formula  space group  functional  bulk modulus [GPa]  experimental value
monoclinic IrB3S3  Cm  DFT (r2SCAN)  165  -
orthorhombic Ga2Zr  Cmcm  DFT (r2SCAN)  106  -
pyrite-type magnesium fluoride  -  DFT (r2SCAN)  116  bulk modulus = 123 GPa (PdF2 type)
trigonal Ga2Ni2Ge  P-3m1  DFT (r2SCAN)  138  -
orthorhombic NbPSe  Immm  r2SCAN+rVV10  139  -
trigonal Ac2IF5  P-3m1  DFT (r2SCAN)  36  -
hexagonal Nd2CaN2Se  P63/mmc  DFT (r2SCAN)  98  -
trigonal GaNi2Sb2  P-3m1  DFT (r2SCAN)  39  -
K2SnO3  Pnma  DFT (r2SCAN)  52  -
trigonal Ga5Ni4Sb  P3m1  DFT (r2SCAN)  133  -
Sm2Ti2O7  Fd-3m  DFT (r2SCAN)  202  bulk modulus = 185.4 GPa (pyrochlore, single crystal, single-crystal high-pressure XRD)
orthorhombic Zr2MgN3  Immm  DFT (r2SCAN)  225  -